Simulation summary

crystal, space group, system, functional, remark, result, measured
Mo6Ni3GaN2, R32, -, r2SCAN meta-GGA, -, net magnetization 0.0 μB per atom, -
GeSiO4, I41md, -, HSE06 hybrid DFT, -, average volume per atom 9 Å³/atom, -
AgMg2GaSe4, Pmn21, -, r2SCAN meta-GGA, -, E_f -1.0 eV atom⁻¹, -
Rb3SbTe4, I-43m, -, r2SCAN+rVV10, -, density ρ 4.47 g/cm3; energy above the convex hull of competing phases 22 meV/atom; E_coh 2.73 eV atom⁻¹, -
AgBi12Ga11O48, C2/m, no spin, HSE06 hybrid DFT, -, density ρ 8.16 g/cm3, -
SrNi4B, P6/mmm, -, r2SCAN meta-GGA, -, net magnetization 0.0 μB per atom, -
LaRhSn, P-62m, -, r2SCAN meta-GGA, -, lowest antisite pair formation energy 1.67 eV, -
Cs2CuNbTe4, Fddd, -, HSE06 hybrid DFT, -, calculated VBM–CBM gap 1.4 eV, -
Al6AsP5, Cm, -, DD-r2SCANH with spin-orbit coupling, -, Eg^dir − Eg (DD-r2SCANH) 0.25 eV, -
La2AsO2, P-3m1, -, r2SCAN meta-GGA, the magnetic order is undecided, largest local moment 0.24 Bohr magnetons; volume magnetization μ0M 0.00 T; unsigned degree of spin polarisation at EF 0.00 %; ferromagnetic stabilization energy relative to the lowest competing magnetic order -1 meV per magnetic atom, -
Lu2CdSe4, Pnma, -, r2SCAN+rVV10, -, compression modulus 60 GPa, -
CaBi2O6, I4/m, -, r2SCAN meta-GGA, -, compression modulus 71 GPa, -
Ni2GeSb(111) surface, Pmmn, -, RPBE, "on (111), C next to Ni, O to Ge and Ni", RPBE energy barrier for dissociative chemisorption of CO2(g) 1.44 eV; ETS for CO2 dissociation in RPBE 1.44 eV; RPBE dissociative adsorption energy of CO2 (adjacent fragments) 0.97 eV, -
GdCd7Zn8AsTe7Se8, R3m, -, r2SCAN+rVV10, -, G 17 GPa; tensile modulus 46 GPa, -
BaRhSi, P4/nmm, -, r2SCAN meta-GGA, -, G 21 GPa; tensile modulus 52 GPa, -
CdBe3Se4(100) surface, P21, -, r2SCAN meta-GGA, -, specific surface energy 0.4 J m-2, -
BaNb8O14, P-3m1, -, r2SCAN meta-GGA, -, average volume per atom 12 Å³/atom, -
AlSi2As, I-42d, -, r2SCAN meta-GGA, -, compression modulus 75 GPa, -
Sc3Mo8N16, P2/m, (001) surface, r2SCAN meta-GGA, -, specific surface energy 1.9 J m-2, -
SrLaMgPN4, I-4, -, an estimate of Ce³⁺'s light (r2SCAN+U ΔSCF and a learned potential's force constants), -, predicted Stokes shift ΔS of the Ce³⁺ activator 0.31 eV; estimated FWHM of each of the two Ce³⁺ emission bands at room temperature 225 meV, -
CsLa3Te4(01-15) surface, R-3m, -, r2SCAN+rVV10, -, specific surface energy 0.6 J m-2, -
lithium magnesium nitride, F-43m, -, HSE06 hybrid DFT, -, calculated lowest direct bandgap 3.70 eV; density ρ 2.48 g/cm3; energy above the convex hull of competing phases -71 meV/atom, "LiMgN (alloy, Fm-3m): band gap = 3.2 eV (photoacoustic spectroscopy); LiMgN (antifluorite type): density = 2.41 g/cm³"
Ga2Ti5N3, R-3m, -, r2SCAN meta-GGA, -, net magnetization 0.0 μB per atom, -
Ti2Ge, P63/mmc, "neutral missing Ti atom (v_Ti), Ti-rich", r2SCAN meta-GGA, -, formation enthalpy 1.5 eV, -
CaSn2Bi, Cmcm, -, r2SCAN+rVV10, -, E_f -0.4 eV atom⁻¹, -
cobalt orthovanadate, R-3m, -, r2SCAN+U, -, average volume per atom 11 Å³/atom, Co3V2O8 (Cmce): volume = 11.07 Å³/atom (diffraction)
Cu2ReCl6, Pnn2, -, r2SCAN+rVV10, -, net magnetization 0.0 μB per atom, -
Ba9BiV5O24, Cm, -, r2SCAN meta-GGA, -, density ρ 5.43 g/cm3; energy above the convex hull of competing phases 23 meV/atom; E_coh 5.81 eV atom⁻¹, -
Rb4Ag33Cl2, P-3, -, r2SCAN+rVV10, -, net magnetization 0.0 μB per atom, -
Tl2NbV5O16, P21/m, -, r2SCAN meta-GGA, -, density ρ 4.80 g/cm3; energy above the convex hull of competing phases 30 meV/atom; E_coh 5.69 eV atom⁻¹, -
Li2NiGe, F-43m, -, r2SCAN meta-GGA, -, average volume per atom 12 Å³/atom, -
CoPt2, P-3m1, -, r2SCAN meta-GGA, -, net magnetization 0.0 μB per atom, -